Calculations on Rb2PoI6 (space group I4/m) with optB88-vdW yield a V/N of 44.1 Å³/atom.
With PBEsol, we obtain for NaHClBr (space group Cm) (+0.75% (100) biaxial strain) a V/N of 25.6 Å³/atom.
With HSE06, we obtain for K2CsOI (space group P4/mmm) a V/N of 34.4 Å³/atom.
Calculations on LaCu2BiO2Se2 (space group P4mm) (+0.5% biaxial strain in the (100) plane) with MACE-MPA-0 (machine-learned potential) yield a V/N of 18.3 Å³/atom.
With optB88-vdW, we obtain for Ti2Ta5Hf (space group I4/mmm) a V/N of 18.2 Å³/atom.
With PET-OMat-S (machine-learned potential), we obtain for TiNbRu3Ga (space group Amm2) (uniaxially strained by +1.5% along [001]) a V/N of 15.0 Å³/atom.
With LDA, we obtain for lead(II) oxide (space group Fm-3m) a V/N of 16.8 Å³/atom. Experiment gives PbO (P4/nmm) a volume of 19.63 Å³/atom (78 K, diffraction).
Calculations on AuAlSe2 (space group R-3m) with PBEsol yield a V/N of 22.6 Å³/atom.
Calculations on spinel GeSi2N4 (at a pressure of 2.5 GPa) with PBEsol+D3(BJ) yield a V/N of 8.7 Å³/atom.
With PBEsol, we obtain for TaW (space group Cmme) a V/N of 16.5 Å³/atom.
Calculations on CaZnSn (space group P63/mmc) with PET-OMAD-S (machine-learned potential) yield a V/N of 23.8 Å³/atom. Measurements on CaZnSn (P63mc) find a volume of 23.86 Å³/atom (diffraction).
Calculations on YSn (space group Cmcm) with PBEsol yield a V/N of 26.6 Å³/atom.